First-principles data

[DFT (PBEsol)] Ti2Ni9Zn (P4/mmm), neutral Zn vacancy, 48-atom cell: N(E) within ~0.4 eV of E_F = 0.905 states/eV per atom, near-E_F spin polarization = -22.49 %, net spin magnetisation per cell = 5.492 μB, largest local magnetic moment (spin contribution) = 0.447 μB
[HSE12s+SOC] In2Ga4P3Sb3 (P3m1): calculated gap between the highest occupied and lowest unoccupied levels = 0.090 eV
[DFT-LDA] Ag2Ga2SSe3 (C2): atomic volume = 22.7 Å3/atom
[HSE06 hybrid DFT] cotunnite-type CaF2: unit-cell parameter a = 5.969 Å, length of lattice vector b = 3.596 Å, cell parameter along the c axis = 7.011 Å [lab value: a = 6.018, b = 3.614, c = 7.023 Å (single crystal, single-crystal X-ray diffraction, on the paper's own axes)]